DFT results

Task: estimate the r2SCAN+rVV10 result for KLi2BO3 (No. 62).
Answer: incompressibility 54 GPa

Task: estimate the r2SCAN result for Ca4Co3C5 (No. 2).
Answer: incompressibility 82 GPa

Task: estimate the r2SCAN result for CsCl-type iron rhodium.
Answer: incompressibility 215 GPa

Q: What does r2SCAN give for ZnTiN2 (Pna21)?
A: The incompressibility is 171 GPa.

Q: What does r2SCAN give for Ca3Ni4As4 (Immm)?
A: The incompressibility is 101 GPa.

Task: estimate the r2SCAN+rVV10 result for Pd25Ge9 (No. 147).
Answer: incompressibility 180 GPa

Q: What does r2SCAN give for CaMoN3 (C2/m)?
A: The incompressibility is 113 GPa.

Task: estimate the r2SCAN+rVV10 result for ZnGaSnSb3 (No. 44).
Answer: incompressibility 51 GPa

Q: What does r2SCAN+rVV10 give for NiAs-type BeTe (P63/mmc)?
A: The incompressibility is 71 GPa.
Measurements on BeTe (zinc blende (B3), F-43m) find a bulk modulus of 66.8 GPa (powder, 300 K).

Task: estimate the r2SCAN+rVV10 result for Y5Si2Bi2 (No. 64).
Answer: incompressibility 63 GPa

Q: What does r2SCAN give for Y2ZrO5 (No. 14)?
A: The incompressibility is 162 GPa.

Task: estimate the r2SCAN result for Fe5Ga2Si (No. 12).
Answer: incompressibility 150 GPa

Task: estimate the r2SCAN result for Sc3SnN2 (No. 194).
Answer: incompressibility 138 GPa

Task: estimate the r2SCAN+rVV10 result for zinc-blende magnesium selenide (No. 216).
Answer: incompressibility 51 GPa
In the lab, MgSe (Fm-3m) shows a bulk modulus of 62.8 GPa (powder, energy-dispersive X-ray diffraction under pressure).

Task: estimate the r2SCAN+U result for Y2V2O7 (Fd-3m).
Answer: incompressibility 211 GPa

Task: estimate the r2SCAN+rVV10 result for Y4As3S (I4/mmm).
Answer: incompressibility 88 GPa

Q: What does r2SCAN give for AgCuZnGeTe4 (No. 82)?
A: The incompressibility is 50 GPa.

Task: estimate the r2SCAN result for GaSnO2 (No. 166).
Answer: incompressibility 147 GPa

Task: estimate the r2SCAN+rVV10 result for AuBr2 (No. 2).
Answer: incompressibility 17 GPa

Task: estimate the r2SCAN result for Nb4BeC2 (No. 63).
Answer: incompressibility 228 GPa

Task: estimate the LDA result for NiIrSi (No. 62).
Answer: incompressibility 275 GPa

Q: What does r2SCAN+rVV10 give for Ca4InO5 (I4/m)?
A: The incompressibility is 120 GPa.

Q: What does r2SCAN give for HfNb2Mo (No. 225)?
A: The incompressibility is 173 GPa.

Q: What does r2SCAN+rVV10 give for Cu2HgGeTe3Se (No. 8)?
A: The incompressibility is 57 GPa.